We ran DFT-r2SCAN on ScPtCuSn [F-43m] and found that its V/N is 17.0 A^3/atom.
We ran PET-OMat-S (machine-learned potential) on Mn2Ni3 [R-3m] (-3.6% biaxial strain in the (10-10) plane) and found that its V/N is 10.3 A^3/atom.
We ran DFT-HSE06 on InBr [#225] and found that its V/N is 37.6 A^3/atom. In experiments on InBr (Cmcm), the volume is 32.67 Å³/atom (diffraction).
We ran r2SCAN+D4 on thiourea (CH4N2S) [#62] (at 3 gigapascals) and found that its V/N is 9.0 A^3/atom. Measurements on CH4N2S (Pnma) at ambient pressure find a volume of 11.27 Å³/atom (diffraction).
We ran DFT (LDA) on CTe2 [#64] (at 2 gigapascals) and found that its V/N is 24.7 A^3/atom.
We ran DFT-PBEsol on FeCoRuGe [R3m] and found that its V/N is 12.2 A^3/atom.
When TlSe-type InGaSe2 [I4/mcm] (started as P4/ncc) is calculated with DFT-r2SCAN, the V/N is 25.8 A^3/atom.
We ran DFT-PBEsol on BaAg2CuF8 [#82] and found that its V/N is 13.7 A^3/atom.
We ran CHGNet 0.3.0 (machine-learned potential) on Ba2LaTaO6 [C2/m] (+0.5% uniaxial strain along [100]) and found that its V/N is 16.6 A^3/atom.
When GaAl5P5Sb [P3m1] is calculated with DFT-PBEsol, the V/N is 21.7 A^3/atom.
We ran SevenNet-0+D3(BJ) (machine-learned potential) on C4H7N3S2 [P21/c] (remark: doubtful: it relaxed to a cell whose proportions differ from the given one's by over 8%) and found that its V/N is 10.1 A^3/atom.
When Sc2GeTe [#194] is calculated with DFT-PBEsol, the V/N is 22.5 A^3/atom.
When ordered Mg0.25Hg0.75Se0.5Te0.5 [#35] is calculated with BEEF-vdW, the V/N is 33.9 A^3/atom.
When BaPbScTiO6 [#216] is calculated with DFT-PBEsol, the V/N is 13.1 A^3/atom.
We ran rVV10 on Sr3Bi2O4Te2 [#166] and found that its V/N is 22.4 A^3/atom.
When ordered In0.375Ga0.625P0.625As0.375 [#25] is calculated with DFT-r2SCAN, the V/N is 23.1 A^3/atom.
We ran DFT-r2SCAN on ordered Mg0.5Cd0.25Hg0.25Te [#82] ((001) plane strained biaxially by +1.5%) and found that its V/N is 34.8 A^3/atom.
When NbIr [#10] is calculated with DFT-r2SCAN, the V/N is 15.9 A^3/atom. In experiments on NbIr (P4/mmm), the volume is 15.65 Å³/atom (diffraction).
When pyrite-type PtO2 is calculated with DFT-r2SCAN, the V/N is 10.0 A^3/atom.
When IrNiFe2Ag3 [#8] is calculated with SevenNet-l3i5 (machine-learned potential), the V/N is 14.9 A^3/atom.
When SrCuAs [#129] is calculated with PBEsol0, the V/N is 21.4 A^3/atom.
We ran DFT (LDA) on LiVRuSi [#216] and found that its V/N is 12.0 A^3/atom.
We ran PET-OMat-S+D3(BJ) (machine-learned potential) on monoclinic Cu2SiS3 [#9] (at 10 gigapascals) and found that its V/N is 15.6 A^3/atom.
We ran DFT-r2SCAN on ordered Hf3Ga0.5Al0.5 [#187] and found that its V/N is 20.0 A^3/atom.